| crystal | space group | system | theory | volume [Å³ per atom] | measured |
|---|---|---|---|---|---|
| Ru₃CdAl₄ | Pmmm | - | DFT-r2SCAN | 14 | - |
| V₂Fe₃Al | P4/mmm | - | optPBE-vdW | 12 | - |
| MgHg₂Sn₂Se₅ | R3m | - | PET-OMat-S (machine-learned potential) | 25 | - |
| tetragonal yttrium disilicide | - | ε_biax = +1.5% in the (110) plane | DFT-r2SCAN | 20 | unstrained YSi2 (P6/mmm): volume 17.53 Å³/atom (diffraction) |
| niobium disulfide | C2/m | - | r2SCAN+D3(BJ) | 19 | - |
| InAl₂Sn | Fm3̄m | - | DFT-PBEsol | 22 | - |
| MgLa₂Y | P4mm | ε_biax = +1.6% in the (001) plane | SOGGA | 31 | - |
| BaAgSeF | P4/nmm | - | SG4 | 21 | - |
| PdPtAl4 | P4/mmm | - | DFT-PBEsol | 17 | - |
| rocksalt yttrium antimonide | Fm3̄m | - | DFT (LDA) | 28 | volume 29.28 Å³/atom (diffraction) |
| ScZrRuPt | I4̄m2 | - | DFT-PBEsol | 17 | - |
| SiGe | Pmma | at 2 gigapascals | DFT-PBEsol | 21 | - |
| Li₂CdI₄ | Cmmm | - | DFT-PBEsol | 30 | - |
| Pt₂CuAl | P4/mmm | - | SevenNet-0 (machine-learned potential) | 14 | - |
| SrZn₂GeSi | Fmm2 | - | DFT-r2SCAN | 20 | - |
| Ba2LuWO6 | C2/m | - | HISS | 14 | - |
| BeO | P42/mnm | +1.2% biaxial strain in the (100) plane | PBEsol+D3(BJ) | 7 | unstrained BeO (P42/mnm): volume 6.97 Å³/atom (diffraction) |
| Tl₂SBr₆ | Fm3̄m | - | LC-ωPBE | 30 | - |
| SrZn₂SnGe | I4mm | - | HISS | 23 | - |
| Zr₃NiO | Cmcm | ε_biax = +0.75% in the (010) plane | DFT-r2SCAN | 16 | - |
| B₂Al₃As₅ | I4̄m2 | - | r2SCAN+D3(BJ)+SOC | 19 | - |
| BaSr2MgO | P4/mmm | - | DFT-HSE06 | 32 | - |
| TiWCoCu | Pmmm | - | DFT-r2SCAN | 13 | - |
| 2H-SnS2 | P-3m1 | at 1.5 GPa | r2SCAN+rVV10 | 22 | - |